First-principles data

With GGA-PBEsol, we obtain for BaPd in P63/mmc (remark: without LO-TO splitting) a highest zone-center phonon frequency of 171 cm⁻¹. Calculations on Al2InBNP3 in Cm, No. 8 with SCAN0 yield a theoretical band gap of 1.52 eV. Calculations on Hf4GeC2S in P-6m2 with DFT-LDA yield a volume of 14.7 Å³ per atom. With PBEsol on HSE06 bands with spin–orbit coupling, we obtain for Zn2GeSiN4 in I-42m, No. 121 (ε_[001] = -1%, uniaxial) an electron mobility at 300 K (mean over directions) of 784.8 cm²/(V s), an electron mobility at 300 K (along the stress) of 621.4 cm²/(V s), an electron mobility at 300 K (across the stress, on average) of 866.5 cm²/(V s), a hole mobility at 300 K (mean over directions) of 30.13 cm²/(V s), a hole mobility at 300 K (along the stress) of 3.504 cm²/(V s) and a hole mobility at 300 K (across the stress, on average) of 43.44 cm²/(V s). With r2SCAN+D3(BJ), we obtain for ordered Al0.5In0.5N in P-4m2, No. 115 (ε_[100] = +2%, uniaxial) (remark: without LO-TO splitting) a highest zone-center phonon frequency of 642 cm⁻¹. Calculations on beta-TeO3 with PET-MAD-S 1.6+D3(BJ) (machine-learned potential) yield a volume of 11.4 Å³ per atom. As measured, it has a volume of 11.35 Å³/atom (diffraction). Calculations on NbSb4 in C2/c, No. 15 with GGA-PBEsol yield a formation energy of 0.05 eV per atom. With r2SCANh, we obtain for RbNaZn2As2 in P-3m1, No. 164 (lattice parameters set to RbNaZn2P2 values) a theoretical smallest direct gap of 1.524 eV.